Computed values

| crystal | symmetry | case | theory | result | experiment |
|---|---|---|---|---|---|
| triclinic Mg6ZnBe5Si6O24 | P1 | - | r²SCAN, quasi-harmonic to first order | direction-averaged linear expansion coefficient αL(300 K) computed with the r2SCAN functional 2.2 ppm/K; thermodynamic Gruneisen parameter γth at T = 300 K from the r2SCAN meta-GGA 0.38; (∂P/∂T)_V at 300 K (r2SCAN) 0.91 MPa/K | - |
| ScIr3B | Pbam | - | r2SCAN meta-GGA | cell volume per atom 13.6 Å3/atom | ScIr3B (Pm-3m): volume = 12.79 Å³/atom (diffraction) |
| trigonal FeCu3Al6 | P-3m1 | - | r2SCAN meta-GGA | shear elastic modulus 84 GPa; elastic modulus (E) 205 GPa | - |
| monoclinic La2RhIrB2 | P21 | - | r2SCAN meta-GGA | shear elastic modulus 31 GPa; elastic modulus (E) 85 GPa | - |
| hexagonal TcSi | P-6m2 | - | r2SCAN meta-GGA | formation enthalpy -0.50 eV/atom | - |
| tetragonal PbGd2S4 | I-42d | - | HSE06 hybrid DFT | theoretical minimum vertical gap between the valence and conduction bands 3.09 eV; mass density 6.91 g/cm3; ΔE vs. competing phases 55 meV atom⁻¹ | - |
| cubic Cs3In5F12 | Im-3m | - | r²SCAN+rVV10 | theoretical band gap Eg 0.00 eV | - |
| rhombohedral TiTaRe2 | R-3m | (02-21) face | r2SCAN meta-GGA | electron work function 4.07 eV | - |